Simulation summary

Within r2SCAN meta-GGA, lithium at the magnesium position ($\mathrm{Li_{Mg}}$) in AgPt$_9$Mg$_2$ (No. 123) (site fraction 1/4) is found to have a N(E) within ~0.4 eV of E$_F$ of 0.726 states/eV per atom.
FeCo5Ni2 (I4/mmm) was studied in r2SCAN meta-GGA, where its magnetization M equals 1.67 μB per atom.
Within PET-MAD-S 1.6+D3(BJ) (machine-learned potential), Zr$_2$S$_3$Se (No. 31) is found to have a lowest ω$_{opt}$(Γ) (< 0 if imaginary) of 18.41 cm^-1.
Within HSE06 hybrid DFT, WCaO$_4$(100) (No. 141) (thickness t = 11.0 Å) is found to have a calculated band gap of 5.98 eV.
Ag$_3$Cu$_3$O$_2$ (No. 1) was studied in HSE06 hybrid DFT, where its ΔH$_{mix}$ relative to Ag$_3$O (P$\bar{3}$1m) and Cu$_3$O (P$\bar{3}$1m) equals 20.58 meV atom⁻¹.
Te substituting for S (site 2 of 6) in Cd7S6Se (R3m) (1 in 18) was studied in HSE06 hybrid DFT (remark: doubtful: it includes the strain energy of another functional's geometry), where its substitution energy equals 0.54 eV.
Within HSE06 hybrid DFT, the (010) surface of Ti4MoBi (C2/m) (5.1 Å film) is found to have a N(E) within ~0.2 eV of E$_F$ of 0.643 states/eV per atom.
Within DFT-LDA, Zn2Cr3O8 (C2/m) is found to have a N(E) within ~0.4 eV of E$_F$ of 0.493 states/eV per atom, a spin polarization near the Fermi level of 100 % and a largest local magnetic moment (spin contribution) of 2.232 μ_B.
Within r2SCAN meta-GGA, the (11-20) surface of Hf2AlC MAX phase (P63/mmc) (6.5 Å film) is found to have an average nearest-neighbor distance of 2.285 Å, a film thickness t from the outermost nuclear positions of 4.809 Å and a smallest interatomic separation of 2.118 Å.
Co$_2$Mn$_2$SiGe(11$\bar{2}$0) (No. 187) (thickness t = 6.0 Å) was studied in HSE06 hybrid DFT (remark: doubtful: the k-mesh, or the interpolation on it, may be too coarse), where its E$_{vac}$ − E$_F$ equals 4.48 eV.
Within r2SCAN+rVV10, a neutral cobalt-on-zirconium antisite ($\mathrm{Co_{Zr}}$) in Co$_7$Zr$_4$Ge$_6$ (No. 229) (34-atom simulation cell) is found to have a N(E) within ~0.4 eV of E$_F$ of 0.506 states/eV per atom, a spin polarization near the Fermi level of 9.25 %, a total spin moment m$_s$ of the cell of 13 μ_B and a largest local magnetic moment (spin contribution) of 1.809 μ_B.
Within DFT (PBEsol), a neutral vacancy on the sulfur sublattice ($\mathrm{V_{S}}$) (site 2 of 5) in Pb$_7$S$_5$SeTe (No. 8) (42-atom simulation cell) is found to have a calculated energy separation between the highest filled and lowest empty states of 0.160 eV.
NiPt$_3$Ta(001) (No. 15) (thickness t = 8.9 Å) was studied in HSE06 hybrid DFT (remark: doubtful: it includes the strain energy of another functional's geometry), where its specific surface energy equals 2.17 J m-2.
The (100) surface of Mg2HfO4 (C2/m) (15.8 Å film) was studied in r2SCAN meta-GGA, where its VBM depth below vacuum equals 6.58 eV.
Ag substituting for Cu in Sc5Fe2Cu (Fmmm) (1 in 4) was studied in DFT (PBEsol), where its substitution energy equals -0.22 eV.
A neutral gallium self-interstitial ($\mathrm{Ga_{i}}$) in Ga$_4$NiPt$_3$La$_2$ (No. 115) (30 atoms per supercell, pure elements as reference) was studied in r2SCAN meta-GGA, where its energy of formation equals 0.72 eV.
Within MACE-MPA-0+D3(BJ) (machine-learned potential), Cu$_2$ScYO$_4$(11$\bar{2}$0) (No. 164) (thickness t = 6.7 Å) is found to have a specific surface energy of 1.17 J m-2.
RuOsTe2Se2 (C2) was studied in PET-MAD-S 1.6 (machine-learned potential), where its G$_{VRH}$ equals 77.55 GPa, its E$_{Hill}$ equals 189.2 GPa, its Γ-point frequency of the computational cell's topmost phonon branch equals 258.3 cm^-1, its ΔH$_{mix}$ relative to OsTeSe (P2/m) and RuTeSe (P2/m) equals -0.806 meV atom⁻¹, its Poisson's ratio (Hill) equals 0.220 and its polycrystalline P-wave velocity equals 4.839 km/s.
Magnesium at the scandium position ($\mathrm{Mg_{Sc}}$) (site 1 of 2) in CuSc$_8$C$_4$ (No. 2) (site fraction 1/16) was studied in r2SCAN meta-GGA, where its N(E) within ~0.4 eV of E$_F$ equals 0.636 states/eV per atom.
Within HSE06 hybrid DFT, S substituting for P (site 2 of 3) in In5GaP6 (P1) (1 in 18) (remark: doubtful: it includes the strain energy of another functional's geometry) is found to have a substitution energy of 0.63 eV.
Within r2SCAN meta-GGA, NiRu$_3$(11$\bar{2}$0) (No. 187) (thickness t = 8.0 Å) is found to have an E$_{vac}$ − E$_F$ of 4.43 eV.
A neutral copper interstitial ($\mathrm{Cu_{i}}$) in Ti$_2$Hf$_2$S$_5$Se$_3$ (No. 6) (24 atoms per supercell, pure elements as reference) was studied in optB88-vdW (remark: doubtful: it includes the strain energy of another functional's geometry), where its energy of formation equals 0.27 eV.
Within DFT (PBEsol), the (111) surface of L12 Fe3Ni (Pm-3m) (6.0 Å film) is found to have an average nearest-neighbor distance of 2.454 Å, a film thickness t from the outermost nuclear positions of 4.161 Å and a smallest interatomic separation of 2.445 Å.
CaLa2P (R-3m) was studied in rMS-RPBEl, where its N(E) within ~0.2 eV of E$_F$ equals 1.301 states/eV per atom and its average v$_F$ equals 2.055 10⁵ m/s.
CaCuO2 (P4/mmm) was studied in PBEsol+DMFT, where its maximum PM-phase persistent d-shell moment equals 0.220 μ_B and its instantaneous d-shell moment (maximum over sites) equals 0.789 μ_B.
A neutral aluminum-on-sodium antisite ($\mathrm{Al_{Na}}$) in tetragonal AlNaH$_4$ (60-atom simulation cell) was studied in HSE06 hybrid DFT, where its calculated widest band gap in the vicinity of the Fermi level equals 3.208 eV and its calculated energy separation between the highest filled and lowest empty states equals 3.208 eV.
In$_5$AgMg$_4$(110) (No. 123) (thickness t = 4.5 Å) was studied in HSE06 hybrid DFT, where its calculated band gap equals 0.00 eV.
Ga substituting for Zn in ZnInGeAs3 (Cm) (1 in 6) was studied in r2SCAN+SOC, where its N(E) within ~0.4 eV of E$_F$ equals 0.078 states/eV per atom.
As measured, undoped ZnK2Te2 (Ibam) has a band gap of 3.0 eV (powder, optical). A neutral Te vacancy defect (VTe) in ZnK2Te2 (C2/c, No. 15) (30-atom simulation cell) was studied in DD-r2SCANH, where its calculated widest band gap in the vicinity of the Fermi level equals 2.755 eV and its calculated energy separation between the highest filled and lowest empty states equals 2.755 eV.
Within vdW-DF2, PdNb$_2$Si$_2$(100) (No. 127) (thickness t = 12.8 Å) (remark: doubtful: it includes the strain energy of another functional's geometry) is found to have a specific surface energy of 1.81 J m-2.
Ag$_3$Au$_2$La$_3$ (No. 189) was studied in r2SCAN meta-GGA, where its a-axis lattice constant equals 7.602 Å and its c equals 4.085 Å.
Within HSE06 hybrid DFT, In$_2$NAs(110) (No. 26) (thickness t = 10.1 Å) is found to have a calculated band gap of 1.01 eV.